| Crystal | Symmetry | System | Functional | Remark | Result | expt. |
|---|---|---|---|---|---|---|
| tetragonal ClOY | P4/nmm | +1.5% biaxial strain in the (110) plane | PET-OMat-S+D3(BJ) (machine-learned potential) | - | volume per atom 16.9 Å^3/atom | unstrained ClOY (P4/nmm): volume 16.75 Å³/atom (diffraction) |
| W4SeTe7 | P3m1 | - | rev-vdW-DF2 | - | volume per atom 24.8 Å^3/atom | - |
| cubic perovskite O$_{3}$SrTi | - | - | PBEsol | - | calculated direct band gap 2.198 eV | smallest direct gap 3.77 eV (cubic perovskite, single crystal, 300 K, spectroscopic ellipsometry) |
| Cs2GeBrI5 | I4mm | - | PET-OMAD-S (machine-learned potential) | - | ΔE$_{f}$ -1.01 eV per atom | - |
| linzhiite (FeSi$_{2}$) | - | - | PBE | - | lowest zone-centre optic mode frequency (negative when imaginary) 221.9 1/cm | - |
| orthorhombic Cu$_{2}$GaInO$_{4}$ | Imm2 | - | SevenNet-0 (machine-learned potential) | - | ΔE$_{f}$ -1.24 eV per atom | - |
| hexagonal C$_{2}$GeSi | P6$_{3}$mc | - | r2SCAN | doubtful: it includes the strain energy of another functional's geometry | ΔE$_{f}$ 0.01 eV per atom | - |
| trigonal Bi$_{2}$CaMg$_{2}$ | P$\bar{3}$m1 | -4.5% uniaxial strain along [11-20], other dimensions held | PBEsol | - | mean nearest-neighbour distance 2.925 angstrom; shortest Bi–neighbor distance in the first coordination shell 2.858 angstrom; longest Bi–X distance (X = first-shell neighbor) 3.263 angstrom | - |
| orthorhombic IrNiSi$_{2}$ | Pmm2 | -1% biaxial strain in the (001) plane | optB88-vdW | - | calculated bandgap 0.00 eV | - |
| wurtzite GaSb | P63mc | - | PBEsol | without LO-TO splitting | highest phonon wavenumber at q = 0 (without LO–TO splitting) 223 1/cm | GaSb (F-43m): highest zone-centre phonon 226 cm⁻¹ (by Raman scattering, on a bulk sample) |
| rhombohedral AlN$_{2}$Sc | R$\bar{3}$m | on the lattice of InAlN2 | HSE06 | - | calculated direct band gap 3.925 eV | - |
| Mn3Co2PtGe6 | Cmmm | - | r2SCAN | doubtful: it includes the strain energy of another functional's geometry | ΔE$_{f}$ -0.08 eV per atom | - |
| tetragonal Pb$_{2}$Se$_{2}$SnTe | I4mm | -2.25% uniaxial strain along [100] | PBEsol | - | strain-induced change in total energy 2.529 meV atom⁻¹; uniaxial normal stress (compression negative) -1.196 GPa | - |
| rock-salt CZr | - | - | r2SCAN | - | volume per atom 13.1 Å^3/atom | volume 12.98 Å³/atom (298 K, diffraction) |
| InBNAs | P-6m2 | - | PBE+D3(BJ) | doubtful | hole effective mass (harmonic mean over directions) 0.226 mₑ | - |
| tetragonal Au$_{2}$Bi$_{4}$LaY | P4mm | - | PBEsol | - | ΔE$_{f}$ -0.63 eV per atom | - |